Calculated properties

DFT-r2SCAN run on pyrochlore gadolinium hafnate (remark: without LO-TO splitting) finished: ω_max(Γ) = 790 cm^-1 [measured: highest zone-centre phonon 767 cm⁻¹ (powder, Raman)]
r²SCANh run on Zn10Si9As12P4Te4 (I-4) (remark: without LO-TO splitting) finished: ω_max(Γ) = 474 cm^-1
r²SCAN+U run on ordered Na4Sr0.5Ca0.5Fe3P4O16 (P-1) (remark: without LO-TO splitting) finished: ω_max(Γ) = 1160 cm^-1
r²SCANh run on ilmenite sodium niobate (remark: without LO-TO splitting) finished: ω_max(Γ) = 810 cm^-1
DFT-HSE06 run on KN3H (P1) (remark: without LO-TO splitting) finished: ω_max(Γ) = 3597 cm^-1
r²SCANh run on Cs7Lu3Ga4HfO16 (P-4) (remark: without LO-TO splitting) finished: ω_max(Γ) = 883 cm^-1
r²SCANh run on Pb4La4Ti7O24 (P1) (remark: without LO-TO splitting) finished: ω_max(Γ) = 816 cm^-1
r²SCANh run on TiW2O8 (C2/c) (remark: without LO-TO splitting) finished: ω_max(Γ) = 992 cm^-1
r²SCAN+rVV10 run on Hg8Mo3O13 (P-1) (remark: without LO-TO splitting) finished: ω_max(Γ) = 894 cm^-1
DFT-HSE06 run on Ti3Ge2O10 (Cmm2) (remark: without LO-TO splitting) finished: ω_max(Γ) = 839 cm^-1
DFT-PBEsol run on tetragonal hafnium oxide (remark: without LO-TO splitting) finished: ω_max(Γ) = 663 cm^-1 [measured: HfO2 (monoclinic, P21/c): highest zone-centre phonon 774 cm⁻¹ (highest Raman-active mode, Raman spectroscopy)]
DFT-r2SCAN run on boron sulfide (Cc) (remark: without LO-TO splitting) finished: ω_max(Γ) = 788 cm^-1
DFT-r2SCAN run on BeSiP2 (Pna21) (remark: without LO-TO splitting) finished: ω_max(Γ) = 588 cm^-1
r²SCAN+rVV10 run on CuAu-ordered GaAlAs2 (P-4m2) (remark: without LO-TO splitting) finished: ω_max(Γ) = 377 cm^-1
DFT-r2SCAN run on Li2Lu2CO2 (R-3m) (remark: without LO-TO splitting) finished: ω_max(Γ) = 669 cm^-1
r²SCAN+rVV10 run on CaSnTe2 (Pm) (remark: without LO-TO splitting) finished: ω_max(Γ) = 169 cm^-1
DFT-r2SCAN run on Li2O2 (P-62m) (remark: without LO-TO splitting) finished: ω_max(Γ) = 883 cm^-1 [measured: Li2O2 (P63/mmc): highest zone-centre phonon 790 cm⁻¹ (powder, Raman)]
HSE06+D3 run on Te2Se (R3m) (remark: without LO-TO splitting) finished: ω_max(Γ) = 218 cm^-1
DFT-r2SCAN run on LiCaCuSiS4 (I-4) (remark: without LO-TO splitting) finished: ω_max(Γ) = 526 cm^-1
DFT-HSE06 run on columbite titanium dioxide (remark: without LO-TO splitting) finished: ω_max(Γ) = 841 cm^-1 [measured: TiO2 (rutile, P42/mnm): highest zone-centre phonon 826 cm⁻¹ (Raman-active B2g mode)]
r²SCANh run on calcium metatantalate (Pmn21) (remark: without LO-TO splitting) finished: ω_max(Γ) = 960 cm^-1
DFT-HSE06 run on Ba2LaAgTi4O12 (I4/mmm) (remark: without LO-TO splitting) finished: ω_max(Γ) = 779 cm^-1
r²SCAN+U run on Cr2Ti2O7 (P-1) (remark: without LO-TO splitting) finished: ω_max(Γ) = 779 cm^-1
DFT-r2SCAN run on calcite lutetium borate (R-3c) (remark: without LO-TO splitting) finished: ω_max(Γ) = 1252 cm^-1